Calculated properties

We ran G0W0@r²SCAN+U on CoGa2O4 (Imma) (on the r2SCAN+U structure) and found that its computed E<sub>gap</sub> is 2.69 eV. Experimentally, CoGa2O4 (spinel, Fd-3m) has a band gap of 3.55 eV.
When GaMo<sub>4</sub>S<sub>8</sub> (F-43m, cubic) (r²SCAN-relaxed geometry) is calculated with PBEsol with ACBN0's U's, the computed E<sub>gap</sub> is 0.29 eV.
We ran B3LYP on RbAuI<sub>3</sub> (C2/m, monoclinic) (structure from r2SCAN with the rVV10 vdW correction) (remark: it relaxed far from the starting structure) and found that its computed E<sub>gap</sub> is 1.18 eV. Experiment gives it a band gap of 1.11 eV (distorted double perovskite, monoclinic, powder absorption spectroscopy).
When B<sub>4</sub>C (Cm, monoclinic) (r²SCAN-relaxed geometry) is calculated with HSE06 with spin-orbit coupling, the computed E<sub>gap</sub> is 3.80 eV. In the lab, B4C (rhombohedral, R-3m) shows a band gap of 2.1 eV (298 K, listed as direct).
We ran mTASK on Tl<sub>2</sub>CdSnSe<sub>4</sub> (I-42m, tetragonal) (structure from r2SCAN with the rVV10 vdW correction) and found that its computed E<sub>gap</sub> is 1.89 eV. Experiment gives it a band gap of 1.39 eV (optical).
We ran LC-ωPBE on o-SiP (structure from r2SCAN with the rVV10 vdW correction) and found that its computed E<sub>gap</sub> is 6.27 eV. Experiment gives it a band gap of 1.71 eV.
When Ba<sub>2</sub>HgS<sub>5</sub> (Pnma, orthorhombic) (structure from r2SCAN with the rVV10 vdW correction) is calculated with LC-ωPBE, the computed E<sub>gap</sub> is 7.73 eV.
We ran evGW0 on Li<sub>2</sub>CdGeS<sub>4</sub> (Pmn2<sub>1</sub>, orthorhombic) (r²SCAN-relaxed geometry) and found that its computed E<sub>gap</sub> is 4.30 eV. As measured, it has an optical gap of 3.15 eV (powder, direct, diffuse reflectance).
When MgAl2O4 spinel (Fd-3m) (on the r2SCAN structure) is calculated with G0W0@HSE06, the computed E<sub>gap</sub> is 9.13 eV.
We ran optB86b-vdW on SrB<sub>6</sub> (Pm-3m, cubic) and found that its computed E<sub>gap</sub> is 0.00 eV. Measurements on it find a band gap of 1.0 eV (cubic hexaboride (CaB6 type), 20 K, ARPES).
We ran HSEsol on ErFeO<sub>3</sub> orthoferrite (remark: 4f levels left out) and found that its computed E<sub>gap</sub> is 3.54 eV. When ErFeO3 (Pnma) is measured, the band gap is 2.1 eV (nanostructure).
We ran G0W0@HSE06 on Na<sub>3</sub>MoO<sub>4</sub>Cl (P4/nmm, tetragonal) (r²SCAN-relaxed geometry) and found that its computed E<sub>gap</sub> is 7.86 eV.
When NaSmP<sub>2</sub>S<sub>6</sub> (P2<sub>1</sub>/c, monoclinic) (r²SCAN-relaxed geometry) is calculated with HISS (remark: 4f levels left out), the computed E<sub>gap</sub> is 4.26 eV.
When TlInP<sub>2</sub>Se<sub>6</sub> (P-1, triclinic) is calculated with revTPSS, the computed E<sub>gap</sub> is 1.59 eV.
We ran revPBE on K<sub>2</sub>Au<sub>2</sub>SnS<sub>4</sub> (P-1, triclinic) and found that its computed E<sub>gap</sub> is 2.07 eV. Experiment gives it a band gap of 2.75 eV (triclinic).
When LaRhO3 (Pnma) (on the r2SCAN structure) is calculated with HSE06 with spin-orbit coupling, the computed E<sub>gap</sub> is 2.12 eV. Experiment gives LaRhO3 (Pnma) a band gap of 1.35 eV.
When rock salt PbSe (structure from r2SCAN with the rVV10 vdW correction) is calculated with G0W0@r²SCAN, the computed E<sub>gap</sub> is 0.87 eV. As measured, it has a band gap of 0.27 eV (approximate).
When LBO (LiB<sub>3</sub>O<sub>5</sub>) (r²SCAN-relaxed geometry) is calculated with LAK, the computed E<sub>gap</sub> is 7.16 eV. Experimentally, LiB3O5 (Pna21) has a band gap of 7.75 eV (298 K, direct).
We ran B3LYP on CuNb<sub>3</sub>O<sub>8</sub> (P2<sub>1</sub>/c, monoclinic) and found that its computed E<sub>gap</sub> is 2.49 eV. Experimentally, CuNb3O8 (P21/c) has a band gap of 1.3 eV (300 K).
When triclinic CuWO<sub>4</sub> (r²SCAN-relaxed geometry) is calculated with G0W0@HSE06 with spin-orbit coupling, the computed E<sub>gap</sub> is 4.14 eV. In the lab, it shows a band gap of 2.3 eV.
We ran PBE+D3 on Ba<sub>5</sub>(BO<sub>3</sub>)<sub>3</sub>F (Pnma, orthorhombic) and found that its computed E<sub>gap</sub> is 4.19 eV. Experimentally, it has an optical gap of 5.3 eV (orthorhombic, Sr5(BO3)3F type, single crystal, 300 K, optical absorption).
When K<sub>3</sub>Nb<sub>2</sub>AsSe<sub>11</sub> (Cc, monoclinic) is calculated with HSE06+D3, the computed E<sub>gap</sub> is 1.92 eV.
When KEuPSe<sub>4</sub> (P2<sub>1</sub>/m, monoclinic) is calculated with HSEsol, the computed E<sub>gap</sub> is 1.63 eV. Experiment gives it a band gap of 1.88 eV.
We ran B3LYP on alpha-ZrW<sub>2</sub>O<sub>8</sub> and found that its computed E<sub>gap</sub> is 5.49 eV. In the lab, ZrW2O8 (P213) shows a band gap of 4.0 eV.
When 1T-TiTe<sub>2</sub> (P-3m1, trigonal) is calculated with LAK, the computed E<sub>gap</sub> is 0.00 eV. In experiments on TiTe2 (P-3m1), the band gap is 0 eV (metallic, no gap).
We ran HSE on ErBiW<sub>2</sub>O<sub>9</sub> (Pnma, orthorhombic) (r²SCAN-relaxed geometry) (remark: 4f levels left out) and found that its computed E<sub>gap</sub> is 4.18 eV.
When sphalerite ZnTe is calculated with optB88-vdW, the computed E<sub>gap</sub> is 0.98 eV. Measurements on ZnTe (F-43m) find a band gap of 2.26 eV (298 K).
We ran HSE06+D3 on Rb<sub>2</sub>Cu<sub>2</sub>TiS<sub>4</sub> (P4<sub>2</sub>/mcm, tetragonal) and found that its computed E<sub>gap</sub> is 2.56 eV. As measured, it has a band gap of 2.19 eV (optical absorption).
We ran r²SCAN0 on calcite-type VBO3 (R-3c) and found that its computed E<sub>gap</sub> is 4.19 eV.
When SrHI3O9 (P21/c) is calculated with HSE06, corrected for spin-orbit coupling, the computed E<sub>gap</sub> is 4.68 eV.
When columbite-type CaNb<sub>2</sub>O<sub>6</sub> is calculated with r²SCAN+rVV10, the computed E<sub>gap</sub> is 4.17 eV.
We ran vdW-DF2 on CsHoZnTe<sub>3</sub> (Cmcm, orthorhombic) (remark: 4f levels left out) and found that its computed E<sub>gap</sub> is 1.28 eV. Experiment gives it a band gap of 2.12 eV (approximate value).